LiBiO2 (Ibam): theory against experiment

Volume. Calculations give 14.94 Å³/atom with PBE, 14.58 Å³/atom with HSE06, 13.97 Å³/atom with r2SCAN+D3, 14.67 Å³/atom with r2SCAN, 14.63 Å³/atom with r2SCANh, 13.99 Å³/atom with r2SCAN+rVV10 and 14.09 Å³/atom with r2SCAN+D4. Experiment gives 14.51 Å³/atom (diffraction).